| compound | space group | case | method | result | experiment |
|---|---|---|---|---|---|
| Hf2TaWSi2 | P21/m | 4 + 4 superlattice | PET-OMat-S (machine-learned potential) | shear modulus (Hill average) 98.51 GPa; Young's modulus (Hill average) 250.2 GPa; Poisson's ratio (Hill average) 0.270; longitudinal speed of sound in a polycrystal 4.995 km/s; transverse speed of sound in a polycrystal 2.804 km/s; elastic Debye temperature 360.0 K | - |
| SSe6TeTi2Zr2 | #6 | superlattice, 1/1 stacking | rev-vdW-DF2 | density of states within about 0.4 eV of the Fermi level 0.385 states/eV per atom | - |
| AuPbSnSr | #12 | superlattice, 2/2 stacking | PET-OMAD-S (machine-learned potential) | formation energy -0.49 eV per atom | - |
| MoTi8V | #85 | superlattice, 2/2 stacking | DFT (r2SCAN) | volume 16.7 Å³ per atom | - |
| S2SeTeZn4 | #82 | - | hybrid DFT (HSE06) | lattice constant a 5.673 Å; lattice constant c 11.32 Å; density 4.853 g/cm³; mean distance to the nearest neighbour 2.410 Å; mean distance from Zn to its 4 nearest neighbours 2.459 Å | - |
| Mo2Nb3Ta2 | #166 | - | r²SCAN+D3(BJ) | volume 17.0 Å³ per atom | - |
| Br2NP | #36 | - | PET-MAD-S 1.6+D3(BJ) (machine-learned potential) | volume 27.2 Å³ per atom | Br2NP (Pnma): volume = 26.67 Å³/atom (diffraction) |
| AlNa2Te4Ti | #164 | superlattice, 1/1 stacking | MACE-MPA-0 (machine-learned potential) | shear modulus (Hill average) 15.25 GPa; Young's modulus (Hill average) 39.00 GPa; elastic constant C11 60.76 GPa; elastic constant C12 22.38 GPa; elastic constant C13 15.94 GPa; elastic constant C33 40.91 GPa | - |